DFT results

- monoclinic SnGeTe2 (No. 8): GLLB-SC computed band gap 0.47 eV
- FeSi-type ruthenium monosilicide (No. 198), (001)-oriented surface, film thickness 9.4 Å: HSEsol computed band gap 0.00 eV [observed: bulk RuSi (P213): band gap = 0.26 eV (electrical transport)]
- orthorhombic ZrHf3O8 (No. 65), (100)-oriented surface, film thickness 6.8 Å: PBEsol computed band gap 3.96 eV
- CdZnO2 (P3m1): HSE06 computed band gap 1.43 eV
- rhombohedral Zn2PBr (No. 160): PBE+rVV10L computed band gap 0.00 eV
- AlIn3Ga4Sb8 (Cm): PBE+D3(BJ) computed band gap 0.00 eV
- α-SnSe (Pnma), sheet, 1 layer: LDA computed band gap 0.86 eV [observed: SnSe (alpha phase, Pnma): band gap = 1.4 eV (few layers, film, 6 layers, 4.2 K, scanning tunneling spectroscopy)]
- Ruddlesden-Popper barium orthoplumbate (No. 139), (001)-oriented surface, film thickness 20.1 Å: LDA (VWN) computed band gap 1.17 eV [observed: bulk Ba2PbO4 (tetragonal, I4/mmm): band gap = 1.7 eV (powder)]